First-principles data

- Cd3Hg2S2Te3 [Cm]: HSE calculated energy gap 0.60 eV
- MgPd2Zn [P4/mmm], (110) surface, 4.2 Å film: r²SCAN work function Φ 4.23 eV
- MgPt2Si2 [C2/m], point defect V_Pt[0], vs. pure elements, 30 atoms/cell: HSE (remark: doubtful: it includes the strain energy of another functional's geometry) E_form 2.88 eV
- Fe4IrCoSi2 [P-4m2], point defect Sn_Si, 1 out of 8: GGA-PBEsol net spin magnetization integrated over the cell 38.43 μB, max. atomic spin moment ms 2.728 μB
- KZrF5 [Immm], (001) surface plane, 13.7 Å thick layer: HSE E_surf 0.16 J m⁻²
- Y3ScIn4 [P4/mmm]: MACE-MPA-0 (machine-learned potential) G_VRH 18.07 GPa, polycrystalline Young's modulus (Hill) 49.37 GPa, elastic modulus C11 69.56 GPa, elastic modulus C12 54.10 GPa, elastic modulus C13 59.02 GPa, elastic modulus C33 69.91 GPa
- La4GeAs2 [I-42d], point defect Pb_Ge, 1 out of 4: DFT-LDA electronic density of states near the Fermi level (within about 0.4 eV) 0.763 states/eV per atom
- RhCo8 [I4/mmm]: SevenNet-0 (machine-learned potential) E_f 0.00 eV per atom
- ZrPtPdIn [F-43m], point defect V_Pd[0], 32-atom supercell: r²SCAN electronic density of states near the Fermi level (within about 0.4 eV) 0.563 states/eV per atom
- FeNb2O6 [C2/m], (010) surface, 3.7 Å film: r2SCAN+rVV10 magnetization M 0.44 μ_B/atom
- Y8RuCu2 [C2/m]: GGA-PBEsol electronic density of states near the Fermi level (within about 0.4 eV) 0.857 states/eV per atom, G_VRH 23.57 GPa, polycrystalline Young's modulus (Hill) 62.52 GPa, Voigt-Reuss-Hill Poisson ratio ν_VRH 0.326, vL (polycrystal) 3.982 km/s, transverse elastic wave velocity in the polycrystal 2.023 km/s
- ZrSn3S4Se4 [Cm], point defect In_Sn (next to 2 S and 4 Se), 1 out of 6: r²SCAN substitution energy 0.21 eV
- Hf5TaAg2 [P-4m2]: BEEF-vdW (remark: doubtful: it includes the strain energy of another functional's geometry) ΔH_mix relative to Ta3Ag (Pm-3n) and Hf3Ag (Pm-3n) -5.725 meV per atom
- NbPtGe [P-6m2], (11-20) surface plane, 12.9 Å thick layer: HSE (remark: doubtful) electronic density of states near the Fermi level (within about 0.2 eV) 0.543 states/eV per atom
- ScAg4 [I4/m]: r²SCAN atomic volume 17.7 Å^3/atom [observed: volume = 17.58 Å³/atom (diffraction)]
- K2NiCl4 [I4/mmm]: AM05 electronic density of states near the Fermi level (within about 0.2 eV) 0.303 states/eV per atom, spin polarization around the Fermi energy 18.48 %, max. atomic spin moment ms 0.524 μB
- MgInBi [Pnma], point defect In_Bi[0], 24-atom supercell: v2-sregTM electronic density of states near the Fermi level (within about 0.4 eV) 0.345 states/eV per atom
- tetradymite Bi2Te2S, point defect Sb_Bi, 1 out of 14: DFT-LDA (remark: doubtful: it includes the strain energy of another functional's geometry) substitution energy 0.25 eV
- ScNiAlN [P4/nmm], (100) surface, 9.9 Å film: r2SCAN+rVV10 work function Φ 3.69 eV
- Nb2CrMn3Ru6 [C2/m]: r²SCAN calculated energy gap 0.00 eV
- IrSF, point defect Pb_Ir in a sheet, 1 out of 12: r²SCAN substitution energy -0.21 eV
- ScAgGa [P-6m2]: optB88-vdW (remark: doubtful: it includes the strain energy of another functional's geometry) E_f -0.43 eV per atom
- IrSnTe4 [C2/m], (010) surface plane, 6.1 Å thick layer: PET-MAD-S 1.6 (machine-learned potential) E_surf 0.62 J m⁻²
- TaNbInC [P-6m2], point defect W_Ta, 1 out of 8: DFT-LDA electronic density of states near the Fermi level (within about 0.4 eV) 0.436 states/eV per atom